PET-OMat-S (machine-learned potential) predicts that PdF2 (Pa-3, cubic) has an average volume per atom of 13.0 Å3/atom. When PdF2 (P42/mnm) is measured, the volume is 13.64 Å³/atom (diffraction).